MS0 gives HgBe4S2Te3 (space group R3m) (remark: doubtful: it includes the strain energy of another functional's geometry) a formation energy of -0.51 eV/atom.
r2SCAN meta-GGA gives Nb2CN (space group Pmmn) a mean atomic volume of 11.0 A^3/atom.
HSEsol gives Y6MoO12 (space group R-3) (uniaxially strained by -3% along [11-20]) a calculated min. direct gap of 3.678 eV.
DFT (PBEsol) gives ordered Cd0.25Hg0.5Zn0.25Te (space group Pmm2) a formation energy of -0.26 eV/atom.
PET-MAD-S 1.6+D3(BJ) (machine-learned potential) predicts that NaCaP (space group P-62m) has a VRH shear modulus G of 37.48 GPa, an aggregate Young's modulus Y (VRH) of 89.51 GPa, a c11 of 91.09 GPa, a c12 of 24.29 GPa, a c13 of 24.82 GPa and a c33 of 110.7 GPa.
OFR2 gives PdGeSi (space group I4mm) a mean atomic volume of 15.7 A^3/atom.
DFT (PBEsol) predicts that SrSnAs (space group P2_1/m) has a DOS near E_F (about ±0.4 eV) of 0.426 states/eV per atom.
r²SCAN+D3(BJ) gives tetragonal yttrium niobate (space group I4_1/a) (uniaxially strained by +0.75% along [001]) a mean atomic volume of 12.3 A^3/atom. When unstrained YNbO4 (C2/c) is measured, the volume is 12.22 Å³/atom (diffraction).
DFT (PBEsol) predicts that silver indium telluride (AgInTe2) (space group R-3m) has an incompressibility of 62 GPa. In the lab, AgInTe2 (I-42d) shows a bulk modulus of 34.01 GPa (powder).
r2SCAN meta-GGA gives LaZrCu2Sb2 (space group P-3m1) an intrinsic resistivity at 300 K of 58.0 micro-ohm cm.
PET-MAD-S 1.6 (machine-learned potential) predicts that ordered Zr0.5Ti0.5VSi (space group P4mm) has a c11 of 178.3 GPa, a c12 of 181.2 GPa, a c13 of 80.78 GPa, a c33 of 285.7 GPa and a c44 of 85.73 GPa.
HSE06 hybrid DFT gives Ti2WIn (space group P4/mmm) (uniaxially strained by +3% along [110]) a mean atomic volume of 17.5 A^3/atom.